{"formula": "Mg2CdZnO4", "sg": "C2/m", "xc": "DFT-PBE", "remark": "doubtful: it includes the strain energy of another functional's geometry", "formation energy per atom [eV/atom]": -1.86}
{"formula": "Nb4CN3", "sg": "Fmm2", "case": "neutral N vacancy (site 2 of 2), 24-atom cell", "xc": "DFT-PBEsol", "density of electronic states g(E) within roughly 0.4 eV on either side of the Fermi level [states/eV per atom]": 0.341}
{"formula": "L12 ScIn3", "sg": "Pm-3m", "xc": "DFT-PBEsol", "volume [Å^3/atom]": 21.9, "experiment": "volume = 22.18 Å³/atom (diffraction)"}
{"formula": "HfGeSn2O8", "sg": "Immm", "xc": "DFT-PBEsol", "electron effective mass [m_0]": 0.24}